DFT results

Crystal; Space group; Case; Method; Remark; Result; experiment
NbMoS₂Se₂; P6̄m2, hexagonal; point defect In_Nb, site fraction 1/4; rev-vdW-DF2; doubtful: it includes the strain energy of another functional's geometry; substitutional energy 4.00 eV; -
Cd2MgS3; P3m1; (11-20) surface, 8.2 Å film; HSE06@PBE; -; computed bandgap energy 3.10 eV; -
ordered Al₀.₅In₀.₅CuO₂; P3̄m1, trigonal; (112̄0) slab, film thickness 4.7 Å; r2SCAN meta-GGA; -; VBM depth below vacuum 4.49 eV; -
wolframite InNbO₄; -; (001) slab, film thickness 5.2 Å; PW91; -; electron affinity χ 4.68 eV; -
Bi₂O₂Te; I4/mmm, tetragonal; (100) slab, film thickness 3.9 Å; DFT-LDA; -; surface energy γ 0.54 J m⁻²; -
A15 Nb₃Rh; -; -; GGA-PBE; -; electronic density of states near the Fermi level (within about 0.4 eV) 0.889 states/eV per atom; -
Ta2W2Mo3; C2/m; -; r2SCAN meta-GGA; -; cell volume per atom 16.3 Å³ per atom; -
RuGeS; Pmn2₁, orthorhombic; -; r2SCAN meta-GGA; -; "unit-cell parameter a 2.969 Å; b-axis length 5.310 Å; c lattice constant 6.065 Å"; -
ordered In₀.₂₅Al₀.₇₅N; P3m1, trigonal; (112̄0) slab, film thickness 8.0 Å; HSEsol; -; electron affinity χ 3.61 eV; -
L11 PtPd; R-3m; (11-20) surface, 7.0 Å film; r2SCAN meta-GGA; doubtful: it includes the strain energy of another functional's geometry; surface energy γ 1.92 J m⁻²; -
ordered Mg₂Sn₀.₅Si₀.₅O₄; F4̄3m, cubic; point defect Cd_Mg, site fraction 1/8; rSCAN; doubtful: it includes the strain energy of another functional's geometry; substitutional energy 4.36 eV; -
ordered ZnSe₀.₅Te₀.₅; P3m1, trigonal; -; Stillinger-Weber (force field); -; lowest ω_opt(Γ) (< 0 if imaginary) 76.20 cm-1; -
hexagonal close-packed Ni; -; (101̄0) slab, film thickness 8.6 Å; GGA-PBE; -; surface energy γ 1.95 J m⁻²; Ni (Fm-3m): mean surface energy 2.385 J/m² (high temperature, printed temperature unit doubtful)
ordered GeTe₀.₅Se₀.₅; -; sheet; GGA-PBE; -; VBM depth below vacuum 4.34 eV; -
MnCoPd2; Pmmm; (110) surface, 8.9 Å film; GGA-PBE; -; net spin moment 1.65 μB/atom; -
In2Ga3P5; Cm; -; HSE06@PBE; -; computed bandgap energy 1.73 eV; Ga0.6In0.4P (alloy, F-43m): band gap 1.85 eV (approximate, 30-35 nm film made by In ion implantation into GaP(111) and annealing)
InGaS₃; R3c, rhombohedral; -; HSE06 hybrid DFT; -; computed bandgap energy 1.60 eV; InGaS3 (P61): band gap 2.73 eV (imaging spectroscopic ellipsometry)
pyrite-type ZnSe₂; -; point defect Br_Se, site fraction 1/16; PBE+D3(BJ); doubtful: it includes the strain energy of another functional's geometry; substitutional energy 0.04 eV; -
Ti2NbN3; P-3m1; -; GGA-PBE; -; "unit-cell parameter a 3.033 Å; c lattice constant 7.530 Å"; -
Pb₆S₃SeTe₂; C2/m, monoclinic; (100) slab, film thickness 19.8 Å; HSE06 hybrid DFT; -; computed lowest direct band-gap energy E_dir 0.972 eV; -
ordered NiCl₁.₅Br₀.₅; C2/m, monoclinic; -; GGA-PBE; -; net spin moment 0.67 μB/atom; -
HfZrTi2O8; P2; -; DFT-LDA; doubtful: it includes the strain energy of another functional's geometry; formation energy from the elements -3.58 eV/atom; -
Li₄PdCdIn₂; R3m, rhombohedral; neutral point defect V_Cd, supercell size: 32 atoms, reference: pure elements; PET-MAD-S 1.6 (machine-learned potential); -; formation energy 1.01 eV; -
wulfenite (PbMoO₄); -; (001) slab, film thickness 9.2 Å; HSE06@PBE; -; computed lowest direct band-gap energy E_dir 4.178 eV; -